With PET-MAD-S 1.6 (machine-learned potential), we obtain for CdO6Zn5 in Cm, No. 8 a mean atomic volume of 12.4 A^3/atom.

Calculations on AsGa6Sb5 in P3m1, No. 156 with PBE+D3(BJ) (remark: doubtful: it includes the strain energy of another functional's geometry) yield an enthalpy of formation of -0.13 eV atom⁻¹.

In the lab, SiC (cubic, beta, F-43m) shows a formation enthalpy of -65.3 kJ/mol (298.15 K). With PET-MAD-S 1.6 (machine-learned potential), we obtain for 51R-SiC in R3m an enthalpy of formation of -0.34 eV atom⁻¹.

With DFT-r2SCAN, we obtain for HfZrGe2O8 in I-4 an a-axis length of 4.863 Å, a unit cell dimension c of 10.54 Å, a calculated density of 7.239 g/cm^3, a mean NN distance of 1.835 Å, a smallest first-neighbour distance of germanium of 1.775 Å and a longest Ge–neighbour distance in the first coordination sphere of 1.775 Å.

With DFT-PBE, we obtain for Hg3PbSe2Te2 in Pm, No. 6 (remark: doubtful: the gap is so narrow that the bands may be inverted) a hole eff. mass (directional harmonic avg.) of 0.235 m0.

With rSCAN, we obtain for Hf2In2O7 in C2/m, No. 12 (under an applied pressure of 6 GPa) a hole eff. mass (directional harmonic avg.) of 1.939 m0.

Calculations on ordered In0.75Ga0.25P0.25As0.75 in R3m, No. 160 (ε = +3% along [11-20], all other strain components zero) with optB88-vdW (remark: doubtful: the gap is so narrow that the bands may be crossed or inverted) yield a calculated electronic band gap of 0.02 eV.

Calculations on filled skutterudite Os4P12Y with MACE-MPA-0 (machine-learned potential) yield a mean atomic volume of 15.5 A^3/atom.

With HSE06@PBE, we obtain for ordered WSe0.5Te1.5 in P3m1, No. 156 a calculated electronic band gap of 1.16 eV.

With PBEsol+D3(BJ), we obtain for CaCuO2 in P4/mmm, No. 123 (ε_biax = -4.5% in the (100) plane) a density of electronic states g(E) within roughly 0.2 eV on either side of the Fermi level of 0.177 states/eV per atom, a mean carrier speed at the Fermi energy of 6.534 10⁵ m/s and an E_strain of 45.99 meV atom⁻¹.

In the lab, RuZr (Pm-3m) shows a volume of 17.21 Å³/atom (diffraction). Calculations on B2 RuZr with optB88-vdW yield a mean atomic volume of 17.4 A^3/atom.

With DFT-HSE06, we obtain for Ba2O6SnTi in Fm-3m, No. 225 a calculated electronic band gap of 4.48 eV.

With PBE0, we obtain for ScZnAlC2 in P-4m2 (at 4.5 GPa) a calculated electronic band gap of 2.14 eV.

With DFT-PBE, we obtain for BaBrCu2P in I4mm, No. 107 a calculated minimum direct band gap of 0.688 eV.

With DFT-r2SCAN, we obtain for ordered Cd0.25Hg0.25Zn0.5S in P3m1, No. 156 (ε_biax = -2% in the (0001) plane) an a-axis length of 3.887 Å, a unit cell dimension c of 13.43 Å, a calculated density of 5.406 g/cm^3, a mean NN distance of 2.394 Å, a smallest first-neighbour distance of zinc of 2.311 Å and a longest Zn–neighbour distance in the first coordination sphere of 2.369 Å.

Calculations on KLaO6Zr2 in I-42m, No. 121 (ε_biax = -2.4% in the (001) plane) with DFT-PBEsol yield a mean atomic volume of 13.3 A^3/atom.

With PET-OMat-S (machine-learned potential), we obtain for zinc-blende FeN in F-43m (+0.5% biaxial strain in the (001) plane) a wavenumber of the lowest-lying optical phonon at the Brillouin zone centre (negative if imaginary) of 607.2 cm-1.

With DFT-PBEsol, we obtain for Al2AsSb in P-4m2 (remark: without LO-TO splitting) an ω_max(Γ) of 355 cm-1.

Calculations on AsSbSr3 in Pm-3m, No. 221 (under an applied pressure of 2 GPa) with GW (G0W0@PBE) yield a calculated minimum direct band gap of 0.779 eV.

With PBEsol+D3(BJ), we obtain for BrCuMgP in P4/mmm, No. 123 (in the MgCuAsBr lattice) a density of electronic states g(E) within roughly 0.2 eV on either side of the Fermi level of 0.666 states/eV per atom and a mean carrier speed at the Fermi energy of 3.950 10⁵ m/s.

With DFT-PBEsol, we obtain for GdO3Sc in P3m1, No. 156 (in the GdLuO3 lattice) (remark: doubtful) a hole eff. mass (directional harmonic avg.) of 0.989 m0.

Calculations on ordered Ba0.5Sr0.5Ti0.5Zr0.5O3 in F-43m, No. 216 with MACE-MPA-0 (machine-learned potential) yield a Hill-averaged shear modulus G_H of 76.41 GPa, an E_Hill of 197.4 GPa, an elastic tensor component C11 of 285.4 GPa, an elastic tensor component C12 of 94.09 GPa and an elastic tensor component C44 of 65.72 GPa.

Calculations on ordered InP0.5As0.5 in R-3m, No. 166 with GFN1-xTB (tight binding) (remark: without LO-TO splitting) yield an ω_max(Γ) of 283 cm-1.

With DFT-r2SCAN, we obtain for Co2OS in R-3m, No. 166 (moments aligned ferromagnetically) a net magnetization of 0.80 μB per atom.

Calculations on a nanosheet of CdF2 with HSE06@PBE yield a calculated minimum direct band gap of 5.878 eV.

With DFT-PBE, we obtain for BiLi6P in P-6m2, No. 187 (ε_biax = +1.5% in the (0001) plane) a wavenumber of the lowest-lying optical phonon at the Brillouin zone centre (negative if imaginary) of 75.67 cm-1.

Experiment gives BN (F-43m) a volume of 5.91 Å³/atom (diffraction). Calculations on wurtzite BN with vdW-DF-cx yield a mean atomic volume of 6.0 A^3/atom.

With PET-OMat-S (machine-learned potential), we obtain for AlCMoTi in P-3m1, No. 164 (under an applied pressure of 2 GPa) a mean atomic volume of 13.5 A^3/atom.

Calculations on B3In2P5 in Imm2, No. 44 with PET-OMAD-S (machine-learned potential) yield an elastic-constant Debye temperature T_D of 504.5 K.

With r2SCAN+rVV10, we obtain for ordered W0.5Mo0.5S1.5Se0.5 in Cm, No. 8 (ε_biax = -0.75% in the (100) plane) (remark: doubtful) a m_e* of 0.57 m0.

With MACE-MPA-0 (machine-learned potential), we obtain for B2CTa3 in Amm2, No. 38 (remark: without LO-TO splitting) an ω_max(Γ) of 798 cm-1.

With DFT-r2SCAN, we obtain for BaSnF6 in R-3 (-0.75% biaxial strain in the (0001) plane) (remark: doubtful) a hole eff. mass (directional harmonic avg.) of 7.022 m0.